DFT results

| Formula | Symmetry | System | Method | Result | experiment |
|---|---|---|---|---|---|
| Pb3CdSSe3 | R3m | - | PBE | volume 28 A^3/atom | - |
| KNa2PS4 | I-42m | - | PBE | ε_s 8 | - |
| ordered Cd0.2Zn0.8Se | R3m | - | PBEsol | calculated band gap 0.8 eV | Cd0.2Zn0.8Se (alloy, zincblende, F-43m): band gap 2.37 eV (film, 300 K, spectroscopic ellipsometry) |
| hexagonal Sb2Te | P-3m1 | +1% biaxial strain in the (0001) plane | PBEsol | calculated band gap 0.0 eV | - |
| cubic HfO2 | Fm-3m | - | MACE-MPA-0+D3(BJ) (machine-learned potential) | Debye temperature derived from elastic moduli 495.9 K | HfO2 (P21/c): Debye temperature 484 K (polycrystal, from elastic constants, from sonic-resonance elastic moduli) |
| CuInSnO4 | Pmc21 | external pressure of 10 GPa | TPSS | near-Fermi-level density of states (DOS, window half-width ≈ 0.4 eV) 0.178 states/eV per atom | - |
| hexagonal close-packed Ni | - | - | PBE | cell parameter a 2.483 angstrom; unit-cell edge length c 4.088 angstrom; density 8.931 g/cc; average nearest-neighbor distance 2.483 angstrom | a = 2.5, c = 4.09 Å (α, hcp); Ni (Fm-3m): density 8.9 g/cm³ (fibre) |
| rock-salt TiN | Fm-3m | +2.4% biaxial strain in the (001) plane | PBE | density 5.164 g/cc; average nearest-neighbor distance 2.102 angstrom; minimum first-shell coordination distance d_min of Ti 2.102 angstrom; distance from titanium to the furthest atom in its first coordination sphere 2.176 angstrom; perpendicular strain ε_⊥ along the (001) normal -1.090 % | unstrained TiN (face-centred cubic, Fm-3m): density 5.4 g/cm³ (298 K) |
| Au3Cd2 | P-3m1 | - | PBEsol | volume 20 A^3/atom | - |
| ZrTiN2O | Cm | uniaxial [100] strain of -0.8% | PBEsol | volume 11 A^3/atom | - |
| LiLa4AuO8 | Cmmm | uniaxial [001] strain of +4.5% | PBE | electron effective mass m* 1.21 m_e | - |
| AuBiCl4 | C2/m | - | PBEsol0 | calculated band gap 2.4 eV | - |
| ordered Sc0.75Al0.25N | I4/mmm | - | PET-MAD-S 1.6 (machine-learned potential) | volume 11 A^3/atom | - |
| PdPtSn2 | Pmn21 | shear strain of +1.5% between the [010] and [100] directions | PET-OMat-S (machine-learned potential) | E_strain 0.890 meV/atom; shearing stress 0.960 GPa | - |
| ReC2 | P63/mmc | using the ReB2 cell parameters | PBEsol | ρ_0λ along c 3.364 10⁻¹⁶ Ω m² | - |
| Ti3MoS7Se | P3m1 | uniaxial [11-20] strain of +3.6% | PBE+D3(BJ) | volume 19 A^3/atom | - |